Calculated properties

At the GGA-PBEsol level, O6 Pb2 Sn1 Ti1 (R3m) ((0001)-plane biaxial strain: +1%) shows a computed E_g of 2.45 eV. According to GGA-PBEsol, a 2D form of PbI2 (lead diiodide) (both in-plane lattice constants changed by +1%) has a lowest optical-branch frequency at the BZ center (negative for an imaginary mode) of 60.82 cm⁻¹. According to PBE+D3(BJ), PtNiTe2 (R3m) (+1.5% biaxial strain in the (0001) plane) has a mean density of states in a window of roughly ±0.2 eV centred on E_F of 0.530 states/eV per atom, a mean carrier speed at the Fermi energy of 6.875 10⁵ m/s, an E_strained − E_unstrained of 4.585 meV/atom and an average in-plane normal stress (+ tensile, − compressive) of 2.393 GPa. According to r²SCAN, CsCl-type CsI (Pm-3m) (at 4 GPa) has a computed E_g (direct) of 4.329 eV. Experiment gives CsI (Pm-3m) a band gap of 6.0 eV (approximate, undoped). According to r²SCAN, PtBi2 (P31m) has a mean density of states in a window of roughly ±0.2 eV centred on E_F of 0.378 states/eV per atom. At the r²SCAN level, Cr1 Nb1 Si1 (P-62m) shows a mean density of states in a window of roughly ±0.2 eV centred on E_F of 0.476 states/eV per atom. At the GGA-PBE level, Li1 Nb1 S3 (R3c) (remark: doubtful) shows a direction-averaged optical dielectric constant of 14.32 and a n_avg (long-wavelength limit, mean over directions) of 3.785. At the r²SCAN level, Bi1 Cu1 O2 (Immm) ((010)-plane biaxial strain: -1.5%) shows a volume of 16.2 A^3/atom. At the HSE level, InScAl2N4 (P3m1) shows a computed E_g (direct) of 2.717 eV. According to r²SCAN, Ge1 Ni4 Pt1 (P-6m2) has a volume of 12.1 A^3/atom. At the PET-MAD-S 1.6 (machine-learned potential) level, Ta1 Ti1 W6 (Pmmm) ((001)-plane biaxial strain: +0.8%) shows an E_strained − E_unstrained of 2.213 meV/atom and an average in-plane normal stress (+ tensile, − compressive) of 2.673 GPa. At the PBE+U level, TiO2 (titania) (P3221) shows a volume of 20.6 A^3/atom. As measured, TiO2 (P42/mnm) has a volume of 10.41 Å³/atom (diffraction). According to r²SCAN, As2 Cr2 H2 O10 Pb1 (C2/m) has a magnetic moment of 0.35 μB/atom. According to PET-OMAD-S (machine-learned potential), ordered CoGe0.25Si0.75 (R3) (external pressure of 1.5 GPa) (remark: without LO-TO splitting) has a highest optical phonon frequency at Γ of 425 cm⁻¹. At the r2SCAN+rVV10 level, Mo1 S1 Se3 Ta1 (P3m1) (remark: doubtful: it includes the strain energy of another functional's geometry) shows an enthalpy of formation of -0.87 eV per atom. At the DFT-LDA level, a 2D form of Bi1 Sb1 Se1 Te2 shows an enthalpy of formation of -0.17 eV per atom. According to GGA-PBEsol, ordered Ba0.5Sr0.5RuO3 (Pmma) (Pmma site ordering, fraction of unlike pairs = 67%) has a volume of 12.2 A^3/atom. At the PET-OMAD-S (machine-learned potential) level, HfO2 (P42/nmc) (-1.5% uniaxial strain along [100]) shows a lowest optical-branch frequency at the BZ center (negative for an imaginary mode) of 45.06 cm⁻¹. At the GGA-PBE level, I3 Li6 N1 (I4/m) shows a hole effective mass (harmonic mean over directions) of 1.505 mₑ. At the WC level, N2 Nb1 Zr1 (I41/amd) shows a volume of 11.2 A^3/atom. According to r²SCAN, SrZn2Sb2 (P-3m1) (-3% uniaxial strain along [11-20]) has a ⟨ε_⊥⟩ of 0.717 %. According to GGA-PBE, TiRuIrAl (P4mm) (-1% uniaxial strain along [110]) (remark: without LO-TO splitting) has a highest optical phonon frequency at Γ of 396 cm⁻¹. According to PW91, ordered Hf0.5Zr0.25Ti0.25O2 (P-4m2) has a computed E_g of 2.29 eV. At the HSE06@PBE level, Ge1 In2 O7 Si1 (Cm) ((001)-plane biaxial strain: -2%) shows a computed E_g of 4.33 eV.